1. BaCu3Al2 [Cmcm, no. 63]: DFT (r2SCAN) V/N 18.7 Å3/atom
2. Ir2ZnB2 [I4/mmm, no. 139]: DFT (r2SCAN) V/N 11.1 Å3/atom; vs measured: volume 11.08 Å³/atom (diffraction)